When LaRh2NiB in P4/mmm is calculated with vdW-DF3-opt2, the density of states within about 0.4 eV of the Fermi level is 0.245 states/eV per atom.
We ran PET-OMat-S+D3(BJ) (machine-learned potential) on 1T-hafnium diselenide in P-3m1 and found that its mean lattice thermal conductivity at 300 K is 6.731 W/(m K), its lattice thermal conductivity across the c axis at 300 K is 9.068 W/(m K), its lattice thermal conductivity along the c axis at 300 K is 2.057 W/(m K) and its mean lattice thermal conductivity at 300 K with a single isotope of each element is 6.808 W/(m K).
When AlBP2 in Pmn2_1 (+2.25% axial strain in the [100] direction) is calculated with DFT (PBEsol), the energy relative to the unstrained cell is 4.664 meV/atom and the uniaxial stress, positive in tension is 4.241 GPa.
When γ′-gallium(II) selenide is calculated with HSEsol, the calculated smallest direct gap is 1.631 eV. In experiments on GaSe (2H epsilon layered hexagonal, P-6m2), the smallest direct gap is 2.02 eV (300 K, optical absorption).
We ran DFT (r2SCAN) on Zn4Cu4As3P in I4mm (remark: without LO-TO splitting) and found that its top optical phonon is 313 cm⁻¹.
We ran EAM (force field) on Heusler ZrPd2Al (+1% (001) biaxial strain) and found that its lowest optical phonon at the zone centre (negative if imaginary) is 122.2 cm⁻¹.
We ran DFT (r2SCAN) on Ti2Cd in P6_3/mmc (remark: doubtful) and found that its largest spin moment on one atom is 1.240 μB.
We ran MS2 on TiAuAl in F-43m (cell parameters taken from ZrAuAl) and found that its calculated smallest direct gap is 0.727 eV.
We ran TPSS on AlB2-type magnesium diboride in P6/mmm (+1.5% axial strain in the [11-20] direction) and found that its calculated band gap is 0.00 eV. In the lab, unstrained MgB2 (P6/mmm) shows a band gap of 0 eV (a metal, no gap).
We ran MS1 on TiCu2 in P6/mmm and found that its calculated band gap is 0.00 eV.
We ran hybrid DFT (HSE06) on GaAlIn2SbAs3 in Pmm2 and found that its bulk modulus is 60 GPa.
When Mg6AuZn in I4/mmm is calculated with PET-OMat-S (machine-learned potential), the shear modulus (Hill average) is 20.52 GPa, the Young's modulus (Hill average) is 53.10 GPa, the elastic constant C11 is 83.95 GPa, the elastic constant C12 is 15.16 GPa, the elastic constant C13 is 37.28 GPa and the elastic constant C33 is 45.38 GPa.